First-principles data

According to HSE, EuAs2O4I [P4/mmm] has a ΔE$_f$ of -1.4 eV atom⁻¹.
According to PET-OMat-S (machine-learned potential), IrPtCu$_2$ [P4mm] has a volume of 14 Å³ per atom.
According to r²SCAN, PbNb$_2$O$_6$ [C2/m] (under biaxial strain of -3% in the (001) plane) (remark: without LO-TO splitting) has a highest phonon wavenumber at q = 0 (without LO–TO splitting) of 840 1/cm.
According to rVV10, ZrSe$_2$Br$_2$ [C2/m] (under biaxial strain of -1.2% in the (001) plane) has a theoretical lowest direct bandgap of 0.969 eV.
At the RPA@r²SCAN level, HfIr$_2$Si$_2$ [I4/mmm] shows a ΔE$_f$ of -0.8 eV atom⁻¹.
At the rVV10 level, AuBrCl [P2$_1$/m] shows a density of 6.306 g/cc, an average nearest-neighbour interatomic distance of 2.539 angstrom, a unit-cell edge length a of 6.688 angstrom, a b lattice parameter of 3.746 angstrom, a c of 7.142 angstrom and a lattice angle β of the conventional cell of 113.2 deg.
At the r²SCAN level, Fe$_6$PbSi [P4/mmm] (remark: doubtful: it relaxed to a cell whose proportions differ from the given one's by over 8%) shows a C13 of 119.9 GPa, a C33 of 170.6 GPa, a C44 of 88.94 GPa, a largest local spin magnetic moment μ$_{spin}$ of 2.762 μ_B, a VRH Poisson's ratio of 0.388 and a longitudinal sound velocity v$_l$ (polycrystalline) of 4.630 km/s.
According to GGA-PBEsol, Co2SbAsTe2 [P21] has a volume of 18 Å³ per atom.
According to SCAN, Ba$_2$Cd$_2$P$_2$O [I4/mmm] (remark: doubtful: it includes the strain energy of another functional's geometry) has a ΔE$_f$ of -1.0 eV atom⁻¹.
According to GGA-PBEsol, NaBr [P4$_2$/mnm] has a one-third of the trace of the high-frequency dielectric tensor of 2.282, a zero-frequency electronic refractive index (directional average) of 1.511 and a signed birefringence (n$_ε$ − n$_ω$) of -0.001. Experimentally, NaBr (Fm-3m) has an electronic permittivity of 2.62 (square of refractive index, labelled sodium D line) and a refractive index of 1.613 (long-wavelength limit, n infinity).
According to DFT-LDA, LiAuH2 [R-3m] (-3% uniaxial strain along [11-20]) has a theoretical energy band gap of 0.0 eV.
At the DFT-LDA level, Hf2Se3Te [P3m1] (-0.75% uniaxial strain along [1-100]) shows a DOS near E$_F$ (about ±0.2 eV) of 0.195 states/eV per atom.
At the PBE0 level, Sr$_2$HfS$_4$ [I4/mmm] shows a theoretical lowest direct bandgap of 2.375 eV.
According to r²SCAN+D3(BJ), Ca$_3$SrTaNbO$_9$ [P3m1] has a max. Γ phonon freq. (computed cell) of 898.0 1/cm.
According to r²SCAN+SOC, In$_2$PdNi [P4/mmm] has a DOS near E$_F$ (about ±0.2 eV) of 0.381 states/eV per atom and an average band velocity magnitude at E$_F$ of 8.289 10⁵ m/s.
According to DFT-LDA, Rh$_4$NiRuAl$_6$ [I4/mmm] has a DOS near E$_F$ (about ±0.4 eV) of 0.301 states/eV per atom.
According to HSE, Zr2S3Te [P3m1] has a DOS near E$_F$ (about ±0.2 eV) of 0.157 states/eV per atom.
According to r²SCAN, beta-PtI2 [P21/c] has a ΔE$_f$ of -0.4 eV atom⁻¹. As measured, PtI2 (phase not stated) has a formation enthalpy of -17 kJ/mol (298.15 K).
At the optB88-vdW level, Na$_2$Cd$_2$SSe$_2$ [C2/m] shows a volume of 27 Å³ per atom.
According to rVV10, LiH3S2 [C2/m] has a ΔE$_f$ of -0.5 eV atom⁻¹.
According to GGA-PBEsol, FrCsPb$_2$F$_6$ [Fm$\bar{3}$m] (under biaxial strain of -1.6% in the (111) plane) has a theoretical lowest direct bandgap of 2.521 eV.
At the HSE level, MgZn$_2$Hg$_2$Te$_5$ [Imm2] shows a theoretical energy band gap of 1.3 eV.
According to r²SCAN, AgPbSeF [P4/nmm] has a unit-cell edge length a of 4.127 angstrom, a c of 9.529 angstrom, a density of 8.453 g/cc and an average nearest-neighbour interatomic distance of 2.665 angstrom.
According to r²SCAN, NbTiFe [Imma] (remark: doubtful) has a ΔE$_f$ of 0.0 eV atom⁻¹.
At the r²SCAN level, ScAgAl [Amm2] shows a volume of 19 Å³ per atom.
At the r²SCAN level, Ti2NiPtGe2 [P-4m2] shows a density of 8.447 g/cc, an average nearest-neighbour interatomic distance of 2.476 angstrom, an average distance between Pt and its 8 nearest neighbours of 2.559 angstrom and an average distance between Ni and its 8 nearest neighbours of 2.461 angstrom.
At the GGA-PBEsol level, MnCo2Al [Fm-3m] shows a ΔE$_f$ of -0.4 eV atom⁻¹. As measured, MnCo2Al (alloy, Pm-3m) has a formation enthalpy of -110.4 kJ/mol (298 K, high-temperature direct synthesis calorimetry).
At the r²SCAN level, Sn$_4$GeSeTe$_4$ [R3m] shows a frequency of the lowest Γ-point optical mode (negative values denote imaginary frequencies) of 27.31 1/cm.
According to r²SCAN, the rubidium potassium sulfide RbK3S2 [P-4m2, no. 115] has a volume of 35 Å³ per atom.
According to GGA-PBEsol, BaSr$_2$Sc$_3$Sn$_3$H$_3$ [R32] has a volume of 23 Å³ per atom.
At the B3LYP level, BaAs [P$\bar{6}$m2] (lattice parameters set to BaSb values) shows a theoretical energy band gap of 1.1 eV.
According to SevenNet-l3i5+D3(BJ) (machine-learned potential), YScIn2N4 [P4mm] (+2% biaxial strain in the (001) plane) has a volume of 13 Å³ per atom.